{"compound": "tetragonal Ca2LaNi", "space_group": "P4mm, no. 99", "method": "HSE06", "calculated E_gap [eV]": 0.00}
{"compound": "tetragonal AuHfTa", "space_group": "P4/nmm, no. 129", "method": "MACE-MPA-0 (machine-learned potential)", "remark": "without LO-TO splitting", "ω_max(Γ) [1/cm]": 139}
{"compound": "tetragonal AlPt2Ta", "space_group": "P4/mmm, no. 123", "method": "PBEsol", "calculated E_gap [eV]": 0.00}
{"compound": "rhombohedral Hg4Se2SnTe3", "space_group": "R3m, no. 160", "method": "HSE06", "mean atomic volume [Å3/atom]": 26.8}
{"compound": "VCrPt4", "space_group": "Pmmm", "method": "r2SCAN", "remark": "doubtful", "largest Pt–ligand distance in the first coordination shell [Å]": 2.858}
{"compound": "trigonal PtSSe7Zr3", "space_group": "P3m1, no. 156", "method": "rVV10", "VRH shear modulus G [GPa]": 23.53, "E_VRH [GPa]": 58.49, "elastic tensor component C11 [GPa]": 116.5, "elastic tensor component C12 [GPa]": 29.54, "elastic tensor component C13 [GPa]": 14.65, "elastic tensor component C33 [GPa]": 40.18}
{"compound": "orthorhombic In2N3Sc", "space_group": "Imm2, no. 44", "method": "SCAN0", "calculated lowest direct bandgap [eV]": 3.002}
{"compound": "monoclinic HfS2Se2Sn", "space_group": "Cm, no. 8", "system": "under uniaxial strain of -4.5% in the [001] direction", "method": "sX-LDA", "average DOS within approximately ±0.2 eV of the Fermi level [states/eV per atom]": 0.046}
{"compound": "B1 SSr", "system": "under uniaxial strain of +0.8% in the [111] direction", "experimental value": "unstrained SSr (rock salt, Fm-3m): band gap = 4.3 eV (indirect)", "method": "r2SCAN", "calculated E_gap [eV]": 2.90}
{"compound": "monoclinic PdS3Si", "space_group": "C2/m, no. 12", "system": "under uniaxial strain of -0.75% in the [010] direction", "method": "r2SCAN+rVV10", "largest Si–ligand distance in the first coordination shell [Å]": 2.151, "mean transverse normal strain [%]": 0.240}
{"compound": "Cr3Si-type Nb3Rh", "system": "under uniaxial strain of +1% in the [110] direction", "method": "r2SCAN", "remark": "without LO-TO splitting", "ω_max(Γ) [1/cm]": 300}
{"compound": "monoclinic Cd2HfO4", "space_group": "C2/m, no. 12", "method": "HISS+SOC", "calculated E_gap [eV]": 4.11}
{"compound": "orthorhombic NbNi5", "space_group": "Cmmm, no. 65", "method": "HISS", "calculated E_gap [eV]": 0.00}
{"compound": "cubic HfInNiPt", "space_group": "F-43m, no. 216", "method": "SOGGA", "average DOS within approximately ±0.2 eV of the Fermi level [states/eV per atom]": 0.622, "mean Fermi speed [10⁵ m/s]": 4.483}
{"compound": "Ti2AlN", "space_group": "P63/mmc", "system": "+2% uniaxial strain along [1-100]", "method": "WC", "average DOS within approximately ±0.2 eV of the Fermi level [states/eV per atom]": 0.476}
{"compound": "orthorhombic BaF6Sn", "space_group": "Cmme, no. 67", "method": "PBEsol", "formation energy [eV/atom]": -3.04}
{"compound": "tetragonal CuGa2PtSr", "space_group": "I-4m2, no. 119", "method": "PBEsol", "mean atomic volume [Å3/atom]": 19.1}
{"compound": "cubic GaLiNbRh", "space_group": "F-43m, no. 216", "method": "r2SCAN", "mean atomic volume [Å3/atom]": 14.2}
{"compound": "monoclinic ordered NaGaSe0.5Te1.5", "space_group": "C2, no. 5", "method": "optPBE-vdW", "calculated lowest direct bandgap [eV]": 1.386}
{"compound": "hexagonal AgAuK2Te2", "space_group": "P-6m2, no. 187", "method": "r2SCAN", "minimum optical phonon frequency ω_min at the Γ point (imaginary modes negative) [1/cm]": 33.13}
{"compound": "monoclinic NbSe4Y", "space_group": "C2/c, no. 15", "method": "PBEsol", "average DOS within approximately ±0.4 eV of the Fermi level [states/eV per atom]": 0.178, "VRH shear modulus G [GPa]": 27.17, "E_VRH [GPa]": 71.88, "Voigt-Reuss-Hill Poisson ratio ν_VRH": 0.323, "polycrystalline longitudinal elastic wave velocity vl [km/s]": 4.241, "transverse wave speed cT in a polycrystalline solid [km/s]": 2.169}
{"compound": "Ta2Nb2GeSi", "space_group": "P4mm", "method": "LAK", "calculated E_gap [eV]": 0.00}
{"compound": "2H-WSe2", "space_group": "P63/mmc", "experimental value": "volume = 20.26 Å³/atom (diffraction)", "method": "GFN1-xTB (tight binding)", "remark": "doubtful: it relaxed to a cell whose proportions differ from the given one's by over 8%", "mean atomic volume [Å3/atom]": 18.8}
{"compound": "tetragonal ordered PbSe0.5Te0.5", "space_group": "P4/nmm, no. 129", "method": "PBEsol", "formation energy [eV/atom]": -0.43}
{"compound": "trigonal S3Se3Sn2Zr", "space_group": "P3m1, no. 156", "system": "(0001)-plane biaxial strain: -1%", "method": "r2SCAN+D3(BJ)-ATM", "mean atomic volume [Å3/atom]": 24.5}
{"compound": "tetragonal Ag2KSbSe4", "space_group": "I-42m, no. 121", "system": "(100)-plane biaxial strain: +1%", "method": "HSE06", "calculated E_gap [eV]": 1.14}
{"compound": "fluorite CaF2", "system": "under uniaxial strain of -2.25% in the [111] direction", "experimental value": "unstrained CaF2 (cubic, Fm-3m): a = 5.46 Å; unstrained CaF2 (fluorite, Fm-3m): density = 3.2 g/cm³", "method": "r2SCAN", "cell length a [Å]": 5.438, "mass per unit volume [g cm⁻³]": 3.227, "average distance from each atom to its closest neighbor [Å]": 2.323, "shortest F nearest-neighbour distance [Å]": 2.323, "largest F–ligand distance in the first coordination shell [Å]": 2.365, "mean transverse normal strain [%]": 0.747}
{"compound": "Mg3V2O8", "space_group": "Cmce", "system": "+0.5% biaxial strain in the (001) plane", "method": "PET-MAD-S 1.6+D3(BJ) (machine-learned potential)", "total energy per atom referenced to zero strain [meV atom⁻¹]": 0.370, "average of the two in-plane principal stresses (tension taken as positive) [GPa]": 1.098}
{"compound": "orthorhombic In2S", "space_group": "Cmcm, no. 63", "system": "-4.5% (001) biaxial strain, out-of-plane dimension fixed", "method": "PBEsol", "average DOS within approximately ±0.2 eV of the Fermi level [states/eV per atom]": 0.244, "total energy per atom referenced to zero strain [meV atom⁻¹]": 48.88, "average of the two in-plane principal stresses (tension taken as positive) [GPa]": -8.384}
{"compound": "tetragonal Ga2InPSb2", "space_group": "I-4m2, no. 119", "method": "HSE06", "calculated E_gap [eV]": 0.55}
{"compound": "rhombohedral Al4As4HgSe", "space_group": "R3m, no. 160", "method": "r2SCAN", "calculated lowest direct bandgap [eV]": 1.516}
{"compound": "cassiterite (O2Sn)", "system": "strained +4.5% in shear between [001] and [110]", "method": "rigid-ion Morse (force field)", "total energy per atom referenced to zero strain [meV atom⁻¹]": 9.492, "τ [GPa]": 5.646}